trigonal Zr3HfSb2As2 (P3m1), neutral Sb_i center, 32 atoms per supercell; DFT-PBEsol; density of states within about 0.4 eV of the Fermi level 0.389 states/eV per atom
AlB2-type manganese diboride (P6/mmm); GAM (remark: doubtful: it relaxed to a cell whose proportions differ from the given one's by over 8%); density of states within about 0.4 eV of the Fermi level 0.189 states/eV per atom; largest spin moment on one atom 2.299 μB; vs lab value: ordered moment 2.6 μB (powder, for Mn, neutron diffraction)
tetragonal diiron silicide (Fe2Si) (P4/mmm), Os_Fe center (next to 12 Fe and 2 Si), on 1 of 16 sublattice sites; DFT-PBEsol; density of states within about 0.4 eV of the Fermi level 0.758 states/eV per atom; spin polarisation near the Fermi level 14.56 %; largest spin moment on one atom 2.552 μB
RhPt5In2 (Pbam); DFT-PBEsol; density of states within about 0.4 eV of the Fermi level 0.777 states/eV per atom
trigonal Mo3TaS7Te (P3m1), P_S center (site 1 of 7), on 1 of 28 sublattice sites; optB88-vdW; density of states within about 0.4 eV of the Fermi level 0.248 states/eV per atom
tetragonal Sn4Sr3Sb (I4/mcm); WC; density of states within about 0.4 eV of the Fermi level 0.490 states/eV per atom
tetragonal Ni3Co3Fe2 (P-4m2), Mn_Fe center (next to 8 Co and 4 Ni), on 1 of 8 sublattice sites; DFT-PBEsol; density of states within about 0.4 eV of the Fermi level 1.012 states/eV per atom; spin polarisation near the Fermi level -26.94 %; net spin moment of the cell 46.99 μB; largest spin moment on one atom 2.710 μB
tetragonal Nb4BaO6 (P4/mmm), Sn_Nb center (5-fold site), on 1 of 16 sublattice sites; r2SCAN+SOC; density of states within about 0.4 eV of the Fermi level 0.199 states/eV per atom
tetragonal Sc4CS3 (I4/mmm); DFT-HSE06; density of states within about 0.4 eV of the Fermi level 0.282 states/eV per atom; shear modulus (Hill average) 83.26 GPa; Young's modulus (Hill average) 200.6 GPa; elastic constant C11 279.7 GPa; elastic constant C12 39.16 GPa; elastic constant C13 40.35 GPa
tetragonal Al2ZrSc9 (P4/mmm), Si_Al center, on 1 of 4 sublattice sites; DFT-PBEsol; density of states within about 0.4 eV of the Fermi level 1.295 states/eV per atom
orthorhombic NbTa2HfC4 (Pmm2), Sn_Ta center (site 2 of 2), on 1 of 8 sublattice sites; HSE12; density of states within about 0.4 eV of the Fermi level 0.210 states/eV per atom
Nb3In (Pm-3n), Au substituting for In, 25% Au; DFT-HSE06; density of states within about 0.4 eV of the Fermi level 0.987 states/eV per atom
monoclinic CuNiPd6 (C2/m), neutral v_Pd center (next to 3 Cu, 1 Ni and 8 Pd), 32 atoms per supercell; DFT-HSE06; density of states within about 0.4 eV of the Fermi level 0.478 states/eV per atom; spin polarisation near the Fermi level -46.49 %; largest spin moment on one atom 1.596 μB
tetragonal Pt2ScSi2 (P4/nmm); N12; density of states within about 0.4 eV of the Fermi level 0.485 states/eV per atom
Y4ScSe4 (I4/m); DFT-PBEsol; density of states within about 0.4 eV of the Fermi level 0.617 states/eV per atom
trigonal WTiCrN3 (P3m1); DFT (LDA); density of states within about 0.4 eV of the Fermi level 0.514 states/eV per atom